Calculated properties

La2CCl [P63/mmc] by r²SCAN -> volume per atom 23.8 A^3/atom; vs observed: La2CCl (R-3m): volume = 23.54 Å³/atom (diffraction)
B₂Ca₃N₄ [R3̄m] by r²SCAN -> volume per atom 14.5 A^3/atom
GaIr₂Ta [I4/mmm] by r²SCAN -> volume per atom 15.0 A^3/atom
AlCuGa [F4̄3m] by r²SCAN -> volume per atom 15.6 A^3/atom
Be₂GeTa₂ [P4/mbm] by r²SCAN -> volume per atom 12.9 A^3/atom
O₉Sr₃W₂ [R3̄c] by r²SCAN -> volume per atom 13.3 A^3/atom
K2BeO2 [P21/c] by r²SCAN+rVV10 -> volume per atom 15.6 A^3/atom
Si2B3ON5 [Cm], no spin by r²SCAN -> volume per atom 11.8 A^3/atom
berlinite (AlO₄P) by r²SCAN -> volume per atom 12.9 A^3/atom; vs observed: volume = 12.89 Å³/atom (diffraction)
Cu₃KSe₃ [Pm3̄n] by r²SCAN -> volume per atom 22.1 A^3/atom
LiGe2SbTe4 [Cmmm] by r²SCAN+rVV10 -> volume per atom 27.0 A^3/atom
Br₅HgTl₃ [P4/mmm] by r²SCAN+rVV10 -> volume per atom 30.6 A^3/atom